Q: What does PBEsol give for an Ag atom occupying a Mg lattice site (site 2 of 2) in ZnMg4O5 (R-3m) (on 1 of 16 sublattice sites)?
A: The lattice parameter a is 3.007 Å, the lattice constant c is 36.75 Å, the mean dopant–neighbour distance over the 6 closest atoms is 2.240 Å and the volumetric strain based on volume per atom is 1.860 %.

Q: What does PBEsol give for a Zr atom occupying a Ta lattice site in Ta2O5 (Cmmm) (on 1 of 8 sublattice sites)?
A: The lattice parameter a is 3.860 Å, the cell parameter along the b axis is 13.09 Å, the lattice constant c is 3.872 Å, the mean dopant–neighbour distance over the 6 closest atoms is 2.081 Å and the volumetric strain based on volume per atom is 1.403 %.

Task: estimate the PBEsol result for CoHfSi (F-43m).
Answer: lattice parameter a 5.722 Å

Task: estimate the r2SCAN result for W substituting for Lu (13-fold site) in Lu8Te (P-62m) (1 in 24).
Answer: lattice parameter a 8.943 Å, lattice constant c 3.624 Å, mean dopant–neighbour distance over the 13 closest atoms 3.421 Å and volumetric strain based on volume per atom -2.619 %

In experiments on GaTe (P63/mmc), a = 4.02, c = 16.71 Å (hexagonal, layered). In experiments on GaTe (monoclinic, C2/m), the density is 5.44 g/cm³.
Task: estimate the PBE+D3(BJ) result for hexagonal GaTe (P6_3/mmc).
Answer: lattice parameter a 4.073 Å, lattice constant c 16.66 Å, calculated density 5.475 g/cc, average distance from each atom to its closest neighbor 2.563 Å and average layer-to-layer distance 8.332 Å

Task: estimate the r2SCAN result for BiSn3Ni3 (Cm).
Answer: lattice parameter a 12.37 Å, cell parameter along the b axis 4.099 Å, lattice constant c 5.278 Å and lattice parameter β (conventional cell) 104.0 °

In experiments on Pd5Ca (P6/mmm), a = 5.147, c = 4.224 Å (diffraction).
Q: What does PBE give for Pd5Ca (P6/mmm)?
A: The lattice parameter a is 5.344 Å, the lattice constant c is 4.463 Å, the calculated density is 8.609 g/cc, the average distance from each atom to its closest neighbor is 2.754 Å and the average distance between Pd and its 6 nearest neighbours is 2.696 Å.

Q: What does PBEsol give for TaAlPbBaO6 (I-4m2)?
A: The lattice parameter a is 5.575 Å and the lattice constant c is 7.883 Å.

Experimentally, CrAgSe2 (R3m) has a = 3.663, c = 21.154 Å (ordered low-temperature rhombohedral phase, 341 K, neutron powder diffraction).
Q: What does PBE give for CrAgSe2 (R3m)?
A: The lattice parameter a is 3.753 Å, the lattice constant c is 21.08 Å, the calculated density is 6.157 g/cc, the average distance from each atom to its closest neighbor is 2.547 Å and the min. internuclear distance is 2.529 Å.

Task: estimate the PBEsol result for NiPdGeSi (Pm).
Answer: lattice parameter a 5.492 Å, cell parameter along the b axis 3.369 Å and lattice constant c 5.972 Å

Task: estimate the PBEsol result for RuWO4 (Cmmm).
Answer: lattice parameter a 6.771 Å, cell parameter along the b axis 6.850 Å, lattice constant c 2.779 Å, calculated density 8.991 g/cc, average distance from each atom to its closest neighbor 1.959 Å and min. internuclear distance 1.928 Å

Q: What does PBEsol give for a Li atom occupying a Ni lattice site in Al4NiPt3 (R3) (on 1 of 4 sublattice sites)?
A: The lattice parameter a is 6.819 Å, the lattice constant c is 8.348 Å, the mean dopant–neighbour distance over the 7 closest atoms is 2.658 Å and the volumetric strain based on volume per atom is 0.811 %.

Q: What does PBEsol give for Pd3Ti5Si8 (Pm)?
A: The lattice parameter a is 6.333 Å, the cell parameter along the b axis is 3.722 Å, the lattice constant c is 9.816 Å, the calculated density is 5.636 g/cc, the average distance from each atom to its closest neighbor is 2.459 Å and the lattice parameter β (conventional cell) is 94.09 °.

Task: estimate the PBE result for a Ga atom occupying a Si lattice site (site 5 of 5) in SnGeSi14 (P-42m) (on 1 of 28 sublattice sites).
Answer: lattice parameter a 5.537 Å, lattice constant c 11.23 Å, mean dopant–neighbour distance over the 4 closest atoms 2.441 Å and volumetric strain based on volume per atom 0.526 %

In the lab, ZrCl4 (P2/c) shows a = 6.361, b = 7.407, c = 6.256 Å (X-ray diffraction, on the paper's own axes) and a density of 2.803 g/cm³ (monoclinic, 288 K).
Task: estimate the PBE+D3(BJ) result for ZrCl4 (P2/c).
Answer: lattice parameter a 6.300 Å, cell parameter along the b axis 7.372 Å, lattice constant c 6.195 Å, calculated density 2.841 g/cc, average distance from each atom to its closest neighbor 2.392 Å and lattice parameter β (conventional cell) 108.8 °

Q: What does PBEsol give for a Te atom occupying a Sb lattice site in AlSb (Cmc2_1) (12.5% Te doping, +0.5% biaxial strain in the (11-20) plane)?
A: The lattice parameter a is 4.359 Å, the cell parameter along the b axis is 7.570 Å, the lattice constant c is 7.196 Å, the mean dopant–neighbour distance over the 4 closest atoms is 2.766 Å and the volumetric strain based on volume per atom is 0.574 %.